Computed values

Measurements on CdS (P63mc) find an ionisation energy of 7.26 eV (photoemission). PBE predicts that the (10-10) surface of wurtzite CdS in P63mc (3.6 Å film) has a VBM depth below vacuum of 5.79 eV.
LDA gives the (11-20) surface of Hg5S3Se2 in R3m (6.4 Å film) a VBM depth below vacuum of 5.72 eV.
HSE06@PBE gives thortveitite-type magnesium pyroarsenate (110) (5.2 Å film) a VBM depth below vacuum of 9.06 eV.
optB88-vdW predicts that trigonal In2GaP3 (11-20) in #156 (6.1 Å film) has a VBM depth below vacuum of 5.29 eV.
In the lab, the (110) surface of GaP (F-43m) shows an ionisation energy of 5.98 eV (single crystal, (110) face, 1x1 surface). MS2 predicts that the (110) surface of zinc-blende GaP in F-43m (3.8 Å film) has a VBM depth below vacuum of 5.83 eV.
PBE gives trigonal ordered Ge0.25Si0.75 (11-20) in #156 (5.8 Å film, hydrogen-capped) a VBM depth below vacuum of 5.08 eV.
PBEsol predicts that orthorhombic Sc2InN3 (010) in #71 (6.8 Å film) has a VBM depth below vacuum of 4.09 eV.
PBE predicts that diamond-cubic germanium (110) (4.0 Å film, hydrogen-capped) has a VBM depth below vacuum of 4.99 eV.
In the lab, AgCl (Fm-3m) shows an ionisation energy of 7.55 eV (UPS). PW91 predicts that rock-salt silver(I) chloride (001) in #225 (10.9 Å film) has a VBM depth below vacuum of 5.67 eV.
r2SCAN predicts that a nanosheet of hexagonal boron nitride in #187 (3 layers) has a VBM depth below vacuum of 6.00 eV.
PBEsol gives the (100) surface of LaTaO4 in I-4m2 (8.0 Å film) a VBM depth below vacuum of 6.00 eV.
As measured, SiO2 (amorphous) has an ionisation energy of 9.4 eV. PBE gives α-cristobalite silicon dioxide (001) in #92 (8.8 Å film) a VBM depth below vacuum of 8.11 eV.
LDA gives rock-salt strontium selenide (110) in #225 (11.0 Å film) a VBM depth below vacuum of 4.24 eV.
PBEsol gives orthorhombic Zn5S3SeTe (010) in #44 (7.9 Å film) a VBM depth below vacuum of 5.16 eV.
PBE gives orthorhombic MnVO4 (100) in #31 (8.6 Å film) a VBM depth below vacuum of 5.68 eV.
HSE06@PBE gives a nanosheet of trigonal WSeTe in #164 (3 layers) (remark: doubtful) a VBM depth below vacuum of 4.31 eV.
PBE gives monoclinic In3Al2P3As2 (010) in #8 (6.1 Å film) a VBM depth below vacuum of 5.16 eV.
PBE+D3(BJ) predicts that a sheet of BiSbTe3 in P21/m (1 layer) has a VBM depth below vacuum of 5.10 eV.
PBE gives the (11-20) surface of CaTiO2Te in P3m1 (3.7 Å film) a VBM depth below vacuum of 4.73 eV.
rev-vdW-DF2 predicts that a nanosheet of orthorhombic palladium disulfide in #61 (1 layer) has a VBM depth below vacuum of 5.78 eV.
PBEsol gives wurtzite indium(III) nitride (10-10) (15.5 Å film) a VBM depth below vacuum of 5.22 eV.
r2SCAN gives a nanosheet of Bi2Sb2SeSTe4 a VBM depth below vacuum of 5.35 eV.
LDA predicts that a nanosheet of monoclinic SnPtS4 in #10 (2 layers) has a VBM depth below vacuum of 6.27 eV.
PBEsol predicts that the (010) surface of CaZnF4 in Cmmm (7.1 Å film) has a VBM depth below vacuum of 8.09 eV.
HSE06@PBE gives rock-salt sodium fluoride (110) in #225 (11.3 Å film) a VBM depth below vacuum of 8.05 eV.
SCAN gives the (100) surface of SnSi2 in C2/m (6.2 Å film, hydrogen-capped) a VBM depth below vacuum of 5.02 eV.
PBE gives orthorhombic ordered Mg0.5Zn0.5F2 (100) in #65 (13.4 Å film) a VBM depth below vacuum of 8.98 eV.
revPBE predicts that orthorhombic silver(I) selenide (100) (4.5 Å film) has a VBM depth below vacuum of 5.42 eV.
rSCAN predicts that rhombohedral AgGaSbCl (11-20) in #160 (8.7 Å film) has a VBM depth below vacuum of 5.47 eV.
Measurements on GaS (P63/mmc) find an ionisation energy of 6.5 eV. r2SCAN+D3(BJ) predicts that a nanosheet of hexagonal gallium(II) sulfide in #187 (2 layers) has a VBM depth below vacuum of 6.14 eV.
r2SCAN gives orthorhombic PdSeS (100) in #29 (8.7 Å film) a VBM depth below vacuum of 4.88 eV.
PBEsol+D3(BJ) predicts that a nanosheet of monoclinic InAlS3 in #8 (3 layers) (remark: doubtful) has a VBM depth below vacuum of 6.49 eV.